Simulation summary

When ScFeP (#62) is calculated with r²SCAN, the site magnetic moment (max.) is 2.44 μB, the μ0M is 0.54 T, the absolute value of the spin polarization at EF is 69 % and the energy of the lowest non-ferromagnetic order relative to the ferromagnetic state is 48 meV per magnetic atom.
We ran r²SCAN with spin-orbit coupling in second variation on MnSc2O2I4 (#115) and found that its orbital contribution μL to the moment of the most magnetic atom in r²SCAN is 0.031 μB.
When CeCrOsO6 (#163) is calculated with r²SCAN, the magnetization μ_0M (r2SCAN) is 0.00 T.
We ran r²SCAN on double perovskite Cs2NaInBr6 and found that its calculated Eg is 2.45 eV.
We ran GGA-PBE on Hf2RuPdSb2 (#122) and found that its total magnetic moment per atom is 0.00 μ_B/atom.
When CdIn2Se4 (I-42m) is calculated with r²SCAN, of the electrons alone, at long wavelengths, the index of refraction is 2.609 and the double refraction is 0.039.
When ZnReF6 (P4/m) is calculated with r²SCAN, the total magnetic moment per atom is 0.00 μ_B/atom.
We ran GGA-PBE on Cs2NaLaF6 (#225) and found that its shear modulus is 13.7 GPa and its Young's modulus of elasticity is 35 GPa.
When CsFeRuAs2 (#129) is calculated with GGA-PBE, the E_f is -0.34 eV atom⁻¹.
When LiY2CuTe4 (#26) is calculated with r²SCAN, the E_f is -1.26 eV atom⁻¹.
When KNiCoSe2 (#21) is calculated with r²SCAN, the E_f is -0.63 eV atom⁻¹.
When CsCoO2 (#64) (transition: Néel) is calculated with r²SCAN linear response, mean field, the linear-response MFA antiferromagnetic transition temperature T_N is 1079 K.
We ran r²SCAN on GdNiIrSi2 (#119) and found that its V/N is 15.9 Å3/atom.
We ran r²SCAN on cubic Laves phase ZrV2 and found that its E_f is 0.06 eV atom⁻¹.
When Na3PSe4 (#114) is calculated with r²SCAN, the V/N is 24.5 Å3/atom.
When CaB2S4 (#82) is calculated with r²SCAN+rVV10, the V/N is 17.6 Å3/atom.
When perite (PbBiO2Cl) is calculated with HSE06+D3, the E_f is -1.32 eV atom⁻¹.
We ran GGA-PBE on Cr2CoNiAs4 (#53) and found that its density is 7.21 g cm⁻³, its energy above the convex hull of competing phases is 64 meV atom⁻¹, its atomization energy per atom is 3.92 eV atom⁻¹ and its electronic density of states at the Fermi level N(EF) is 0.70 per eV per atom.
We ran GGA-PBE on GdScSi2 (Pmn21) and found that its site magnetic moment (max.) is 7.03 μB, its μ0M is 0.00 T, its absolute value of the spin polarization at EF is 0.0 % and its energy of the lowest non-ferromagnetic order relative to the ferromagnetic state is -9 meV per magnetic atom.
As measured, Sr2YTaO6 (P21/c) has a volume of 14.04 Å³/atom (293 K, diffraction). We ran GGA-PBE on Sr2YTaO6 (#87) and found that its V/N is 14.4 Å3/atom.
When Ti2MoRu (Fm-3m) is calculated with r²SCAN, the V/N is 15.0 Å3/atom.
We ran r²SCAN+rVV10 on Pb2PdCl6 (P-1) and found that its total magnetic moment per atom is 0.00 μ_B/atom.
When KCuF4 (#140) is calculated with r²SCAN, the V/N is 15.3 Å3/atom.
When Cu2BeO3 (I-4m2) is calculated with GGA-PBEsol, the frontier d-band width W is 1.47 eV, the dominant hopping parameter t for the frontier d bands is 0.156 eV and the variation in orbital energy among the frontier d orbitals is 0.00 eV.